{"formula": "wurtzite cadmium(II) selenide", "case": "(101̄0) in-plane biaxial strain of +1%", "lab value": "unstrained CdSe (P63mc): band gap 1.8 eV (295 K)", "xc": "r2SCAN0", "computed smallest direct gap [eV]": 2.408}
{"formula": "MgZrPtAg", "sg": "F-43m", "xc": "DFT (PBEsol)", "resistivity at 300 K [μΩ cm]": 44.5}
{"formula": "ordered HgS₀.₂Se₀.₈", "sg": "R3m, rhombohedral", "xc": "DFT (PBEsol)", "remark": "without LO-TO splitting", "highest zone-center phonon frequency [cm⁻¹]": 246}
{"formula": "ReIr₅", "sg": "Cmmm, orthorhombic", "xc": "r2SCAN+SOC", "formation energy [eV per atom]": -0.10}
{"formula": "brookite (titanium(IV) oxide)", "case": "+0.8% uniaxial deformation along [001]", "lab value": "unstrained TiO2 (rutile, P42/mnm): highest zone-centre phonon 826 cm⁻¹ (Raman-active B2g mode)", "xc": "DFT (PBEsol)", "remark": "without LO-TO splitting", "highest zone-center phonon frequency [cm⁻¹]": 838}
{"formula": "CGe₆Si", "sg": "P3m1, trigonal", "xc": "PET-MAD-S 1.6 (machine-learned potential)", "formation energy [eV per atom]": 0.30}
{"formula": "Li₅VO₅", "sg": "C2/m, monoclinic", "xc": "PET-OMAD-S+D3(BJ) (machine-learned potential)", "lowest optical phonon at the zone centre (negative if imaginary) [cm⁻¹]": -373.9}
{"formula": "Ga2Al5P4Bi3", "sg": "R3m", "xc": "DFT (PBEsol)", "density of states within about 0.4 eV of the Fermi level [states/eV per atom]": 0.144}
{"formula": "Mg₂BeCdS₄", "sg": "R3m, rhombohedral", "xc": "AM05", "computed smallest direct gap [eV]": 2.229}
{"formula": "K3EuBi2S6", "sg": "C2/m", "xc": "BEEF-vdW", "net magnetic moment [μB per atom]": 0.50}
{"formula": "chalcopyrite zinc germanium diarsenide", "xc": "PET-OMat-S (machine-learned potential)", "lowest optical phonon at the zone centre (negative if imaginary) [cm⁻¹]": 71.01}
{"formula": "LaNb₂Ir₂", "sg": "Fmmm, orthorhombic", "xc": "optB88-vdW", "density of states within about 0.4 eV of the Fermi level [states/eV per atom]": 0.686}
{"formula": "KInRuH₆", "sg": "P312, trigonal", "xc": "DFT (r2SCAN)", "lowest optical phonon at the zone centre (negative if imaginary) [cm⁻¹]": 72.88}
{"formula": "MoBr₃ (molybdenum(III) bromide)", "sg": "R3̄c, rhombohedral", "xc": "DFT-LDA", "remark": "not the ground state; doubtful: a missing or small moment may come from starting with too little spin, or none", "net magnetic moment [μB per atom]": 0.00}
{"formula": "K2Na2Cd4BiAs3", "sg": "I4mm", "xc": "DFT-LDA", "remark": "doubtful: it includes the strain energy of another functional's geometry", "energy of mixing from KNaCd2Bi2 and KNaCd2As2 in the P4mm structure [meV/atom]": 17.96}
{"formula": "SrAgIn", "sg": "Imm2", "xc": "hybrid DFT (HSE06)", "computed band gap [eV]": 0.00}
{"formula": "Hg₂ZnSeTe₂", "sg": "Imm2, orthorhombic", "case": "3 GPa", "xc": "hybrid DFT (HSE06)", "volume [Å³ per atom]": 29.3}
{"formula": "CdF2", "sg": "P42/mnm", "lab value": "CdF2 (Fm-3m): volume 13.03 Å³/atom (diffraction)", "xc": "DFT (PBEsol)", "volume [Å³ per atom]": 15.2}
{"formula": "Sc₃RuPt₂", "sg": "P4/mmm, tetragonal", "xc": "PET-OMat-S (machine-learned potential)", "remark": "without LO-TO splitting", "highest zone-center phonon frequency [cm⁻¹]": 304}
{"formula": "SrAl2Te2Se2", "sg": "Pnc2", "xc": "mTASK", "mean electron effective mass [electron masses]": 0.38}
{"formula": "ScSO", "sg": "Cmce, orthorhombic", "xc": "DFT (PBEsol)", "bulk modulus [GPa]": 126}
{"formula": "Fr₂BaSrF₆", "sg": "Fm3̄m, cubic", "case": "(111) in-plane biaxial strain of -1%", "xc": "hybrid DFT (HSE06)", "volume [Å³ per atom]": 24.1}
{"formula": "LaZrCo₂Sn₂", "sg": "P3̄m1, trigonal", "xc": "MACE-MPA-0 (machine-learned potential)", "lowest optical phonon at the zone centre (negative if imaginary) [cm⁻¹]": 107.0}
{"formula": "Mg₃VO₄", "sg": "P2/c, monoclinic", "case": "(100) in-plane biaxial strain of -3.6%", "xc": "evGW0@r2SCAN", "computed band gap [eV]": 3.77}
{"formula": "Ba₂CuO₂F", "sg": "R3̄m, rhombohedral", "xc": "r2SCAN+D3(BJ)-ATM", "formation energy [eV per atom]": -2.59}
{"formula": "L12 Ni₃Ge", "xc": "LDA (VWN)", "density of states within about 0.2 eV of the Fermi level [states/eV per atom]": 0.586, "mean Fermi velocity [10⁵ m/s]": 1.434}
{"formula": "Pb₂ZnSeTe₂", "sg": "I4̄m2, tetragonal", "xc": "TASK", "mean electron effective mass [electron masses]": 0.60}
{"formula": "InAsS", "sg": "P2₁/m, monoclinic", "case": "+2.4% uniaxial deformation along [100]", "xc": "BEEF-vdW", "energy relative to the unstrained cell [meV/atom]": 0.557, "uniaxial stress, positive in tension [GPa]": 0.320}
{"formula": "TiSi₃C₄", "sg": "P3m1, trigonal", "case": "5 GPa", "xc": "hybrid DFT (HSE06)", "computed smallest direct gap [eV]": 2.171}
{"formula": "Rb₂Li₂ThO₄", "sg": "C2/m, monoclinic", "case": "(010) in-plane biaxial strain of +0.75%", "xc": "DFT (r2SCAN)", "remark": "without LO-TO splitting", "highest zone-center phonon frequency [cm⁻¹]": 569}
{"formula": "Zn₄AuCu", "sg": "P4/mmm, tetragonal", "xc": "DFT (PBEsol)", "resistivity times mean free path, ρλ (along c) [10⁻¹⁶ Ω m²]": 14.31}
{"formula": "MnSi₂ (manganese disilicide)", "sg": "P4/mmm, tetragonal", "xc": "WC", "computed band gap [eV]": 0.00}